Compound, Space group, Case, Functional, Atomic volume [Å^3/atom], experimental value
GeSi₅, #36, -, PET-OMAD-S (machine-learned potential), 22, -
Hf₄CuGeN₂, #187, -, MACE-MPA-0 (machine-learned potential), 15, -
CdZn₂HgSTe₃, #38, -, HISS, 29, -
CoAsS₄, #12, -, rVV10, 19, -
intermetallic MnCoPtAl, #216, -, MACE-MPA-0 (machine-learned potential), 13, -
RbLiGa₂S₄ (rubidium lithium gallium sulfide), #82, (100)-plane biaxial strain: +1%, hybrid DFT (HSE06), 24, -
intermetallic Ca₂PtAu, #123, -, WC, 22, -
Sr₂GeO₄, #139, (001)-plane biaxial strain: +2%, PBEsol+D3(BJ)-ATM, 13, -
WTiSi4, P4/nmm, -, PET-OMat-S (machine-learned potential), 14, -
intermetallic TiNb₂Al₉, #69, -, DFT (PBEsol), 16, -
Al₃NAs₂, #119, uniaxial [110] strain of -1.5%, AM05, 18, -
YTaN2, P63/mmc, -, hybrid DFT (HSE06), 12, -
TiSiO₄, #216, -, DFT (LDA), 20, -
Hf₂ZrTiS₄Se₄, #12, -, optB88-vdW, 23, -
K₄GaB₃C₄, #44, -, DFT (r2SCAN), 13, -
VRh, Cmcm, -, DFT (r2SCAN), 13, VRh (P4/mmm): volume = 13.58 Å³/atom (diffraction)